hexagonal lithium peroxide (P6̄2m, No. 189), at 3 gigapascals
functional: HSE06 hybrid DFT
computed minimum vertical band gap: 5.074 eV
experimental value: LiO (P63/mmc) at ambient pressure: optical gap = 3.0 eV (powder, 295 K, UV/Vis diffuse reflectance)

tetragonal CsMg₄PAs₂ (P4/mmm, No. 123), +1% isotropic strain within the (100) plane
functional: DD-PBE0
computed minimum vertical band gap: 2.242 eV